Calculated properties

Crystal  Symmetry  Case  Functional  Remark  Result  expt.
PbCoS2  P4/nmm  -  MS-PBEl  -  near-Fermi-level density of states (DOS, window half-width ≈ 0.2 eV) 0.327 states/eV per atom; near-EF spin polarization 3.61 %; maximum spin magnetic moment on a single atom 1.186 μB  -
NbMo3  Immm  -  PET-OMat-S (machine-learned potential)  -  bulk modulus B 231 GPa  -
AlYAg2  Fm-3m  -  GGA-PBEsol  -  elastic stiffness c44 25.92 GPa; Poisson's ratio from the Hill-averaged bulk and shear moduli 0.398; polycrystalline longitudinal sound velocity 4.128 km/s; aggregate shear-wave velocity VS 1.700 km/s; θD^el 214.2 K  -
AgAlGeS4  I-4  -  r²SCAN  -  onset of the high-absorption region (α ≥ 10/μm) 3.170 eV; reflectance at 589 nm 19.22 %; real part of the complex refractive index at 589 nm 2.562; k (589 nm) 0.000; real part of the complex refractive index at 193 nm 2.311; k (193 nm) 1.458  -
SiC  P-4m2  +1% biaxial strain in (001), no Poisson relaxation  N12  -  near-Fermi-level density of states (DOS, window half-width ≈ 0.2 eV) 0.215 states/eV per atom; total energy per atom referenced to zero strain 2.505 meV atom⁻¹; mean biaxial stress (tension positive) 4.011 GPa  -
LuFeNO  P4/mmm  -  rSCAN  doubtful: the run may have ended in a false, metastable or unconverged electronic or spin state  near-Fermi-level density of states (DOS, window half-width ≈ 0.2 eV) 0.438 states/eV per atom; average electron speed at the Fermi level 1.900 10⁵ m/s; near-EF spin polarization -99.72 %  -
IrIn2  Fddd  -  r²SCAN  -  cell volume per atom 20 Å^3/atom  -
NaAc2RuSe6  Fm-3m  -  HSE12s  not the ground state  maximum spin magnetic moment on a single atom 1.944 μB  -
UHg2  P6/mmm  -  GGA-PBEsol  -  cell volume per atom 22 Å^3/atom  volume 23.00 Å³/atom (diffraction)
PbZn3Se3Te  Imm2  -  r²SCAN  -  cell volume per atom 27 Å^3/atom  -
ZnLi7  Fm-3m  -  rVV10  -  ΔEf 0.0 eV atom⁻¹  -
BaSrZr2O6  Pmma  Pmma order with 33% unlike pairs  r²SCAN  -  energy per atom referenced to the Imm2 atomic arrangement -1.397 meV atom⁻¹  -
Cs3O4F  I4/mmm  at p = 8 GPa  PET-OMAD-S (machine-learned potential)  -  cell volume per atom 19 Å^3/atom  -
TiSn2S3Se3  R3  -2% uniaxial strain parallel to [11-20]  PET-OMat-S+D3(BJ) (machine-learned potential)  -  total energy per atom referenced to zero strain 2.510 meV atom⁻¹; σ (uniaxial, tension positive) -1.792 GPa  -
Fe2PtAu3Ir2  Pmmm  -  PBEsol+DMFT  -  largest local d moment surviving at long times in the paramagnet 2.779 μB; maximum instantaneous local moment of a d shell 2.942 μB  -
Sr5LaN4  C2/m  -0.5% isotropic strain within the (100) plane  GGA-PBEsol  -  cell volume per atom 23 Å^3/atom  -
LN-type ZnTiO3  -  strained +1.5% in shear between [0001] and [1-100]  HSE06+BSE  -  Eb^exc of the direct-exciton ground state 0.443 eV; RI at 589 nm (incl. excitons) 2.438  -
BiSbSTe2  Imm2  -  SevenNet-l3i5 (machine-learned potential)  -  cell volume per atom 30 Å^3/atom  -
CoNi4Cu3  Cmm2  -  PBEsol+DMFT  -  largest local d moment surviving at long times in the paramagnet 1.358 μB; maximum instantaneous local moment of a d shell 1.755 μB; quasiparticle mass enhancement 1/Z 3.097  -
CrSeBr  C2/m  on the lattice of CrTeBr  LDA  -  maximum spin magnetic moment on a single atom 3.476 μB  -
Ni7Sn3  C2/m  -  LDA  -  near-Fermi-level density of states (DOS, window half-width ≈ 0.2 eV) 0.563 states/eV per atom  -
YZn3Al2  Cmmm  -  PET-OMat-S (machine-learned potential)  without LO-TO splitting  highest phonon wavenumber at q = 0 (without LO–TO splitting) 346 cm-1  -
Rb2AgAuCl5F  Fmm2  -  r²SCAN  -  computed E_gap 0.6 eV  -
ScHSSe  Cmc21  +3% isotropic strain within the (010) plane  r2SCAN+D3(BJ)  -  average electron effective mass 1.04 m_0  -